## PtNiSi2 (space group Pmc21), -1.5% biaxial strain in the (100) plane
SevenNet-l3i5 (machine-learned potential) results
average volume per atom: 13.5 Å³/atom

## SrPd2As2 (space group I4/mmm), at 4 GPa
LDA results
average volume per atom: 18.3 Å³/atom

## ZrTi5N6 (space group C2/m), +1.2% uniaxial strain along [010]
PBEsol results
average volume per atom: 9.8 Å³/atom

## Ag₂₁Ti₅V₂ (space group P3̄m1, no. 164)
PBE results
average volume per atom: 17.8 Å³/atom

## CdTe₂Zn (space group R3m, no. 160), under biaxial strain of +0.75% in the (0001) plane
bond-order (force field) results
average volume per atom: 31.0 Å³/atom

## Al₃Rh (space group Pm3̄m, no. 221), uniaxial strain ∥ [111]: +1%
rev-vdW-DF2 results
average volume per atom: 14.5 Å³/atom

## rocksalt HfN (space group Fm3̄m, no. 225), under biaxial strain of -0.8% in the (001) plane
PET-OMat-S (machine-learned potential) results
average volume per atom: 11.5 Å³/atom
experimental value: unstrained HfN (Fm-3m): volume 11.53 Å³/atom (diffraction)

## rocksalt CV, pressure: 10 GPa
PBEsol results
average volume per atom: 8.5 Å³/atom
experimental value: CV (Fm-3m) at ambient pressure: volume 9.14 Å³/atom (diffraction)

## Ni3Cu3Al2 (space group P-4m2), -1.5% biaxial strain in the (110) plane
EAM (force field) results
average volume per atom: 12.5 Å³/atom

## HfTi3N4 (space group C2/m), +3% biaxial strain in the (001) plane
r²SCAN results
average volume per atom: 10.5 Å³/atom

## elpasolite AgBiCl₆Cs₂
LDA results
average volume per atom: 29.2 Å³/atom
experimental value: volume 31.43 Å³/atom (293 K, diffraction)

## HgSiN2 (space group R3m)
PBEsol results
average volume per atom: 12.4 Å³/atom

## SrCu2N2 (space group P2/m), +0.75% biaxial strain in the (010) plane
SevenNet-0 (machine-learned potential) results
average volume per atom: 14.4 Å³/atom

## CGe₂O₂ (space group I4̄m2, no. 119)
r2SCAN+rVV10 results
average volume per atom: 11.8 Å³/atom

## Al₃CuPt (space group P3m1, no. 156)
EAM (force field) results
remark: doubtful: it relaxed to a cell whose proportions differ from the given one's by over 8%
average volume per atom: 15.8 Å³/atom

## cubic ClNaO₃
PBEsol results
average volume per atom: 14.1 Å³/atom
experimental value: volume 14.12 Å³/atom (diffraction)